Simulation summary

Q: What does HSE give for MnCN₂ (P6₃/mmc)?
A: The calculated electronic band gap is 3.29 eV.
Measurements on MnCN2 (R-3m) find a band gap of 3.4 eV (powder, 295 K, N K-edge X-ray emission and absorption).